{"compound": "(102)-oriented ordered Mg0.25Cd0.25Zn0.5Te surface", "space_group": "I-42m, tetragonal", "method": "r²SCAN+rVV10", "surface energy [J/m²]": 0.42}
{"compound": "Bi2CuZr6", "space_group": "P-62m, hexagonal", "method": "r²SCAN+rVV10", "magnetic moment [μB per atom]": 0.00}
{"compound": "MoZrO5", "space_group": "C2/c, monoclinic", "method": "HSE", "electronic permittivity": 3.33, "lowest optical vibration at Γ [cm⁻¹]": 45, "highest vibration at Γ, with the longitudinal shift [cm⁻¹]": 1008}
{"compound": "YTeSe", "space_group": "Cmcm, orthorhombic", "method": "r²SCAN+rVV10", "volume [Å³ per atom]": 30.6}
{"compound": "Tl4As2O7", "space_group": "P-3m1, trigonal", "method": "r²SCAN+rVV10", "shear modulus [GPa]": 18, "Young's modulus [GPa]": 47}
{"compound": "V2SiO5", "space_group": "I41/amd, tetragonal", "method": "r²SCAN", "free path beyond which half of the heat is carried at 300 K by the Boltzmann equation in r2SCAN [nm]": 11.9, "share of the heat-carrying phonons' scattering that is by four-phonon collisions at 300 K by the Boltzmann equation in r2SCAN [%]": 6.9}
{"compound": "GaMg2CuSe4", "space_group": "I-42m, tetragonal", "method": "HSEsol", "formation energy [eV per atom]": -1.00}
{"compound": "SrCu2GeS4", "space_group": "P3221", "method": "HSE", "computed band gap [eV]": 2.40, "experimental value": "SrCu2GeS4 (trigonal): band gap 2.8 eV"}
{"compound": "tetragonal zircon BiVO4", "space_group": "I41/amd", "system": "start: r²SCAN", "method": "GW (G0W0@r²SCAN)", "computed band gap [eV]": 4.07}
{"compound": "GaZnAgTe3", "space_group": "Cm, monoclinic", "method": "ensemble Monte Carlo (on r²SCAN's valleys corrected by HSE06)", "drift velocity of electrons at 20 kV/cm [10⁷ cm/s]": 1.065}
{"compound": "wurtzite-derived BeSiN2", "method": "r²SCAN, of the electrons alone, at long wavelengths", "birefringence": 0.043, "refractive index": 2.067}
{"compound": "BiPr2N", "space_group": "P4/nmm, tetragonal", "method": "r²SCAN", "width of the hyperbolic range of photon energy [eV]": 0.00, "chroma C*": 1, "lightness L*": 69, "redness a*": -1, "yellowness b*": 0.0, "share of sunlight that a flat surface absorbs [%]": 62}
{"compound": "Sr3P4", "space_group": "Fdd2, orthorhombic", "method": "derived from AMSET without the carriers' screening of phonons (r²SCAN's bands fitted to HSE06's, with spin-orbit coupling), and from the phonons' Boltzmann equation (r²SCAN+rVV10)", "peak figure of merit with holes at 600 K for the lattice scaled from 300 K": 0.332}
{"compound": "CuNa2O2", "space_group": "Immm, orthorhombic", "method": "r²SCAN", "volume [Å³ per atom]": 12.9}
{"compound": "monazite-type LaAsO4", "method": "r²SCAN", "computed band gap [eV]": 5.14}
{"compound": "InZnSc", "space_group": "P63mc, hexagonal", "method": "phonons alone in r²SCAN, at 300 K", "mean free path of electrons at 300 K in r2SCAN, with any correction for spin-orbit coupling [nm]": 26.2, "phonon-limited resistivity at 300 K [μΩ cm]": 17.43}
{"compound": "CsCl-type NiSi", "method": "r²SCAN", "formation energy [eV per atom]": -0.24, "experimental value": "NiSi (Pnma): formation enthalpy -86.3 kJ/mol"}
{"compound": "Y2SeO6", "space_group": "P212121, orthorhombic", "method": "r²SCAN", "lattice thermal conductivity along a at 300 K by the Boltzmann equation in r2SCAN [W/(m K)]": 4.96, "lattice thermal conductivity along b at 300 K by the Boltzmann equation in r2SCAN [W/(m K)]": 5.13, "lattice thermal conductivity along c at 300 K by the Boltzmann equation in r2SCAN [W/(m K)]": 5.10, "free path beyond which half of the heat is carried at 300 K by the Boltzmann equation in r2SCAN [nm]": 52.5, "mean lattice thermal conductivity with one isotope of each element at 300 K by the Boltzmann equation in r2SCAN [W/(m K)]": 5.09, "share of the heat-carrying phonons' scattering that is by four-phonon collisions at 300 K by the Boltzmann equation in r2SCAN [%]": 2.8}
{"compound": "Ti3Mg", "space_group": "P63/mmc, hexagonal", "method": "GGA-PBEsol", "magnetic moment [μB per atom]": 0.00}
{"compound": "Zn5Cu12Ca2", "space_group": "R-3m, rhombohedral", "method": "r²SCAN, from the optical spectrum", "plasma energy of the free electrons [eV]": 5.50}
{"compound": "MnMg3Te4", "space_group": "P-4m2, tetragonal", "method": "r²SCAN", "bulk modulus [GPa]": 38}
{"compound": "ordered Cd0.2Zn0.8O", "space_group": "I-4m2, tetragonal", "method": "r²SCAN", "computed least direct gap [eV]": 0.72}
{"compound": "(101)-oriented AuLaLi2 surface", "space_group": "Pmmn, orthorhombic", "method": "r²SCAN", "work function [eV]": 2.89}
{"compound": "BeTe", "space_group": "F-43m", "method": "phonons at Γ and the response to a field (r²SCAN+rVV10)", "static permittivity, as AMSET was given it": 8.1, "polar phonon's effective energy [meV]": 62}
{"compound": "CuTbPbSe3", "space_group": "Pnma, orthorhombic", "method": "HSE", "remark": "4f levels left out", "computed band gap [eV]": 2.11}
{"compound": "Zn3Ag2Ba", "space_group": "Cmcm, orthorhombic", "method": "r²SCAN", "density [g/cm³]": 7.08, "energy above competing phases [meV/atom]": 34, "cohesive energy [eV/atom]": 2.23, "states at Fermi level [per eV per atom]": 0.46}
{"compound": "In3AsTe3", "space_group": "Cm", "method": "HSE", "computed band gap [eV]": 0.38}
{"compound": "ZnGeP2O8", "space_group": "P3221, trigonal", "method": "HSE", "computed band gap [eV]": 5.72}
{"compound": "ZrNiLa2O6", "space_group": "P21/c, monoclinic", "method": "Boltzmann equation in r²SCAN+U", "remark": "without scattering by spins", "ratio of the lattice thermal conductivity in r2SCAN+U at 300 K in the best direction to that in the worst": 1.27, "lattice thermal conductivity in r2SCAN+U at 300 K in the worst direction [W/(m K)]": 3.14, "mean lattice thermal conductivity at 300 K by the Boltzmann equation in r2SCAN+U [W/(m K)]": 3.62}
{"compound": "ordered Ga0.5Al0.5Sb", "space_group": "R3m, rhombohedral", "method": "r²SCAN", "electronic permittivity by r2SCAN": 12.28}
{"compound": "PdScGe", "space_group": "P-62m, hexagonal", "method": "r²SCAN+rVV10", "bulk modulus [GPa]": 136}
{"compound": "α-GeS", "method": "r²SCAN's bands fitted to HSE06's (with spin-orbit coupling)", "band gap of the bands used, in HSE06 with spin-orbit coupling [eV]": 1.68}